First-principles data

alpha-Ti [P63/mmc] (ε_[1-100] = +0.5%, uniaxial) was studied in LDA, where its volume per atom equals 16.2 Å³ per atom. Experiment gives unstrained Ti (P63/mmc) a volume of 17.66 Å³/atom (diffraction).

Within PBEsol, Pd2Au3Ag [C2/m] (+1% biaxial strain in the (001) plane) is found to have a volume per atom of 16.2 Å³ per atom.

Within PBE, InGaO3 [P63/mmc] (+1.6% isotropic strain within the (0001) plane) is found to have a volume per atom of 12.2 Å³ per atom. In experiments on unstrained InGaO3 (P63/mmc), the volume is 11.42 Å³/atom (diffraction).

Within PBE, SrMn2O3 [Cmmm] is found to have a volume per atom of 14.0 Å³ per atom.